Simulation summary

## cubic TiBaO3, +4.5% [001] uniaxial strain, lateral dimensions fixed
GW (G₀W₀@PBEsol) results
computed lowest direct bandgap: 3.155 eV
experimental value: unstrained TiBaO3 (Pm-3m): band gap = 3.41 eV (thermal gap from high-temperature equilibrium conductivity (above 600 C), conductivity minimum vs PO2)

## Ba5P4 (Pnma, no. 62)
DFT-PBEsol results
computed lowest direct bandgap: 0.948 eV

## ordered Ge0.75Si0.25 (P3m1, no. 156), -4.5% biaxial (0001) strain at constant perpendicular cell length
B3PW91 results
computed lowest direct bandgap: 1.835 eV

## Sb2AsPO10 (C2, no. 5), under uniaxial strain of -0.75% in the [001] direction
revPBE+D3(BJ) results
computed lowest direct bandgap: 2.100 eV

## InGaO3 (P63/mmc)
DFT-PBE results
computed lowest direct bandgap: 1.560 eV
experimental value: InGaO3 (β-Ga2O3 type, C2/m): band gap = 3.3 eV (approximate)

## In3SbS3 (R3c, no. 161)
HSE06@PBE results
computed lowest direct bandgap: 1.552 eV

## MgZnO2 (Pmn21), +1% biaxial strain in the (001) plane, other dimensions held
revTPSS results
computed lowest direct bandgap: 1.719 eV
experimental value: MgZnO2 (alloy, P63mc): band gap = 4.5 eV (film)

## RbF (Pm-3m)
HSE06@PBE results
computed lowest direct bandgap: 8.000 eV
experimental value: RbF (Fm-3m): band gap = 10.3 eV

## ordered Sn0.125Ge0.875O (Cm, no. 8)
PBE0@PBE results
computed lowest direct bandgap: 2.838 eV

## LiNa5S6 (Amm2, no. 38)
HSE06@PBE results
computed lowest direct bandgap: 2.801 eV

## B2AlP3 (Imm2)
GW (G₀W₀@PBE) results
computed lowest direct bandgap: 1.409 eV

## ordered W0.5Mo0.5O3 (P4mm, no. 99), (001)-plane biaxial strain: -1%
HSE06@PBE results
computed lowest direct bandgap: 1.821 eV

## ZrPbSr2O6 (Fm-3m, no. 225), P = 5 GPa
DFT-PBEsol results
computed lowest direct bandgap: 3.096 eV

## ScAlO3 (R32), -0.75% biaxial strain in the (10-10) plane
DFT-HSE06 results
remark: doubtful: the step to a band edge, which was taken from another method's bands, may not hold here
computed lowest direct bandgap: 6.354 eV

## ordered Ge0.5Si0.5O2 (P-3m1, no. 164)
DFT-PBE results
remark: doubtful
computed lowest direct bandgap: 3.611 eV

## ordered Ga0.75Al0.25As0.75Sb0.25 (Amm2, no. 38)
DFT (LDA) results
remark: doubtful: the gap is so narrow that the bands may be crossed or inverted
computed lowest direct bandgap: 0.132 eV